Crystal & Space group & System & Method & Remark & Result & experiment \\
\hline
AlB2-type HfB2 & P6/mmm & - & HSE12s+SOC & - & average DOS within approximately ±0.4 eV of the Fermi level 0.087 states/eV per atom & - \\
Bi2Se3 & C2/m & - & PET-MAD-S 1.6+D3(BJ) (machine-learned potential) & - & cell volume per atom 28.8 Å³/atom & Bi2Se3 (R-3m): volume 28.38 Å³/atom (diffraction) \\
YNbO4 & P2/c & -2.4% uniaxial strain along [100] & revTPSS & - & calculated lowest direct bandgap 3.931 eV & unstrained YNbO4 (C2/c): optical gap 4.3 eV (luminescence excitation spectrum) \\
BaNiZnAl2 & I4mm & - & GGA-PBEsol & - & bulk elastic modulus 56 GPa & - \\
HfTiNi6 & Cmmm & - & SevenNet-0 (machine-learned potential) & - & formation energy from the elements -0.48 eV atom⁻¹ & - \\
NaBTiO4 & I-4 & - & GGA-PBEsol & - & formation energy from the elements -2.66 eV atom⁻¹ & - \\
RhAsTe & P213 & - & HSE & - & calculated lowest direct bandgap 1.402 eV & - \\
Y4AsBi3 & Cmmm & - & HSE & - & cell volume per atom 29.6 Å³/atom & - \\
AlBAsSb & Pmm2 & -0.5% biaxial strain in the (001) plane & PET-MAD-S 1.6 (machine-learned potential) & - & strain energy 0.407 meV/atom; mean in-plane stress (negative in compression) -0.637 GPa & - \\
Ta5NbS6 & P-31m & - & r²SCAN & - & cell volume per atom 15.3 Å³/atom & - \\
InGaS3 & Cmc21 & uniaxially strained by -3% along [100], zero transverse strain & r2SCAN+D3(BJ) & - & strain energy 7.884 meV/atom; longitudinal stress in uniaxial tension (+) or compression (−) -3.909 GPa & - \\
ScHfIrCu & F-43m & - & GGA-PBEsol & - & elastic constant C44 69.71 GPa; Drude ħω_p (rms average over x, y and z) 4.303 eV; orientation-averaged ρλ product 11.64 10⁻¹⁶ Ω m²; Poisson's ratio (Hill) 0.355; vL (polycrystal) 4.368 km s⁻¹; transverse elastic wave velocity in the polycrystal 2.071 km s⁻¹ & - \\
IrCuAl2 & Fm-3m & - & MACE-MPA-0 (machine-learned potential) & - & formation energy from the elements -0.59 eV atom⁻¹ & - \\
CaMgTe2 & R-3m & - & LMBJ & - & electron effective mass 0.41 m_e & - \\
Ti2Se & P63/mmc & (0001) biaxial strain, ε∥ = -3.6%, ε⊥ = 0 & GGA-PBEsol & - & average DOS within approximately ±0.2 eV of the Fermi level 0.492 states/eV per atom; strain energy 37.99 meV/atom; mean in-plane stress (negative in compression) -10.90 GPa & - \\
ScMoFe4 & F-43m & - & AM05+SOC & - & net magnetization 1.08 Bohr magnetons per atom & - \\
InGaSe2 & P3m1 & at a pressure of 1 GPa & HSE06+D3 & - & calculated bandgap energy 1.28 eV & - \\
Zr3TaSi4 & Pm & - & GGA-PBEsol & - & resistivity ρ at 300 K 29.2 μΩ cm & - \\
Pb3CdSe3Te & R3m & - & MACE-MPA-0 (machine-learned potential) & - & polycrystalline shear modulus in the Voigt-Reuss-Hill approximation 15.22 GPa; aggregate Young's modulus Y (VRH) 41.03 GPa; elastic constant C11 61.20 GPa; elastic constant C12 38.90 GPa; elastic constant C13 35.33 GPa; elastic constant C33 64.21 GPa & - \\
Zr2N2O & C2/m & - & LDA & - & calculated bandgap energy 1.66 eV & - \\
CsRbAu2I2F4 & Cm & - & GGA-PBEsol & doubtful & unit-cell edge length a 9.919 Å & - \\
SrAgGaGe2 & I-4m2 & - & HSE & - & calculated bandgap energy 0.00 eV & - \\
MnCr2Se4 & P-1 & ε_biax = -2% in the (001) plane & HISS & doubtful & net magnetization 0.00 Bohr magnetons per atom & - \\
Ga3Al3P2Sb4 & P3m1 & -1.5% uniaxial strain along [11-20] & r²SCAN & - & lowest Γ-point phonon frequency excluding acoustic modes (imaginary reported as negative) 32.64 cm⁻¹ & - \\